DFT results

At the r²SCAN+U level, FePdF₆ in R3̄ shows a density ρ of 4.55 g/cc and an energy relative to competing phases of 45 meV per atom.
According to r²SCAN, CaF2-type PtGa₂ has a volume per atom of 17 A^3/atom. When it is measured, the volume is 17.21 Å³/atom (diffraction).
According to r²SCAN, CuPS in Pnma has a density ρ of 4.05 g/cc, an energy relative to competing phases of 3 meV per atom and a cohesion energy of 3.71 eV atom⁻¹.
According to r²SCAN, Ti₃Mo₂Si₃ in Amm2 has a theoretical band gap E_g of 0.0 eV.
At the G0W0 with spin-orbit coupling level, RbAgHfTe3 in P21/m shows a theoretical band gap E_g of 0.9 eV.
At the r²SCAN level, LaSeS in P2₁/c shows a formation enthalpy of -2.1 eV atom⁻¹.
At the r²SCAN+rVV10 level, the (110) surface of RbCdCl3 in Pnma shows a surface energy per unit area of 0.3 J/m^2.
According to DD-RSH-CAM, ZnBeSi₂N₄ in Pc (atoms: as cut) has a theoretical electronic band gap from the dielectric-dependent range-separated hybrid DD-RSH-CAM of 6.86 eV.
At the r²SCAN level, SmRh₃C(111) surface in Pm3̄m shows a vacuum work function of 4.3 eV.
At the r²SCAN+rVV10 level, a neutral In vacancy in Ac2InTe in R-3m shows a change in net spin moment caused by a single vacancy of 0.00 μB.
According to r²SCAN, Ho₂Os₂Al in Immm has an elastic modulus of 108 GPa.
According to r²SCAN, BaY₄O₆ in Cmcm has a formation enthalpy of -3.3 eV atom⁻¹.
At the HSEsol level, ordered Mg₀.₅Cd₀.₅Te₀.₂₅Se₀.₇₅ in C2 shows a theoretical band gap E_g of 2.3 eV.
According to r²SCAN, α-GaGeTe has a formation enthalpy of -0.3 eV atom⁻¹.
At the r²SCAN+U level, Ni₁₆Sn₁₅AsO₄₈ in R3 shows a formation enthalpy of -1.6 eV atom⁻¹.
According to the study of doping limits (r²SCAN, against HSE06's band edges), boron subarsenide (B₆As) has an n-type Fermi-level pinning position below the conduction band edge of 0.148 eV and a p-type doping limit above the VBM of -0.87 eV.
According to r²SCAN, Co₂Ni₆Cu₃ in R3̄m has a density ρ of 9.27 g/cc, an energy relative to competing phases of 34 meV per atom, a cohesion energy of 4.44 eV atom⁻¹ and a DOS at E_F of 0.77 per eV per atom.
At the r²SCAN+rVV10 level, ScNbNi2Sn2 in I-42d shows a volume per atom of 18 A^3/atom.
According to r²SCAN+U, double perovskite Ca₂FeMoO₆ has a formation enthalpy of -2.5 eV atom⁻¹.
According to r²SCAN, Ca₂(O₂)F₂ in Cmce has a density ρ of 3.34 g/cc, an energy relative to competing phases of 132 meV per atom and a cohesion energy of 5.01 eV atom⁻¹.
According to learned potential, on a structure that it relaxed and DFT didn't, Hf₃Cu₄Ge₂(101̄0) surface in P6̄2m has an adsorption energy of CO predicted by a machine-learned interatomic potential on its own optimized structure, with no DFT optimization of -2.04 eV.
At the GGA-PBEsol level, Sc6Bi5Te in C2/m shows a magnetization M of 0.0 μB/atom.
According to r²SCAN+rVV10, without spin-orbit coupling, over all directions, tetragonal NaTaO₃ in P4/mbm has an electron effective mass m* of 0.46 m_e.
At the an optimally tuned hybrid (PBE-based, with a spin-orbit correction) level, pyrochlore Bi₂Pt₂O₇ shows a theoretical E_g,dir − E_g,fund (OT hybrid functional) of 0.11 eV.
At the r²SCAN level, InVO₄(111) surface in P1̄ shows a surface energy per unit area of 0.8 J/m^2.
According to r²SCAN, NdCu₉Sn₄ in I4/mcm has a formation enthalpy of -0.2 eV atom⁻¹.
At the r²SCAN level, SrCu₂Zn₃ in P6/mmm shows a density ρ of 6.62 g/cc, an energy relative to competing phases of 28 meV per atom, a cohesion energy of 2.51 eV atom⁻¹ and a DOS at E_F of 0.53 per eV per atom.
According to r²SCAN, Pt₁₅WSe₁₆ in Fmm2 has a modulus of rigidity of 24 GPa and an elastic modulus of 66 GPa.
According to HSE, Y₂ZrO₅ in P2₁/c has a theoretical band gap E_g of 5.5 eV.
At the r²SCAN level, ScNbB₃ in Cmcm shows a modulus of rigidity of 210 GPa and an elastic modulus of 484 GPa.
According to GGA-PBEsol, Ni₇Si in Fm3̄m has a formation enthalpy of -0.2 eV atom⁻¹.
At the r²SCAN level, AuTl₅Bi₂ in C2/c shows a magnetization M of 0.0 μB/atom.